| formula | space group | functional | incompressibility [GPa] | lab value |
|---|---|---|---|---|
| NiTe3 | P2/m | r²SCAN+rVV10 | 50 | - |
| Sr2Ca2GeTe2 | Fdd2 | r²SCAN+rVV10 | 36 | - |
| Gd8PbO13 | R-3m | DFT-r2SCAN | 139 | - |
| Th5Ca2N6Cl2F4 | R-3m | r²SCAN+rVV10 | 74 | - |
| Sn5PbPt3 | Imm2 | DFT-r2SCAN | 99 | - |
| Co5GeB2 | I4/mcm | DFT-r2SCAN | 219 | - |
| Nb5C2 | C2/c | DFT-r2SCAN | 221 | - |
| Cu8SmCa2CsSi6As2 | P4/mmm | DFT-r2SCAN | 68 | - |
| Be5Hf3Si | P-6m2 | DFT-r2SCAN | 140 | - |
| LaTeI | Pnma | r²SCAN+rVV10 | 35 | - |
| MnPd2 | Pnma | DFT-r2SCAN | 154 | - |
| SrBi2O6 | P-31m | DFT-r2SCAN | 83 | - |
| Ga3PtCa2 | Cm | DFT-r2SCAN | 67 | - |
| Mg4AlTi7O16 | P-1 | r²SCAN+U | 167 | - |
| Co3CuGe4 | Pm | DFT-r2SCAN | 144 | - |
| BiGd9O15 | P-1 | DFT-r2SCAN | 83 | - |
| CdNd2Te4 | Fd-3m | DFT-r2SCAN | 42 | - |
| Nb7C6 | R-3 | DFT-r2SCAN | 251 | - |
| AlGe14Si | R3m | DFT-r2SCAN | 70 | - |
| BiCuCs2 | Cmcm | DFT-r2SCAN | 13 | - |
| AlFe3B4 | Pmmm | DFT-r2SCAN | 194 | - |
| In4Pt2Zr5 | Pnnm | DFT-r2SCAN | 119 | - |
| Y3O4I | P4/mmm | DFT-r2SCAN | 68 | - |
| SnCu3 | P63/mmc | DFT-r2SCAN | 124 | SnCu3 (Pmmn): bulk modulus = 113.8 GPa (ultrasonic pulse-echo) |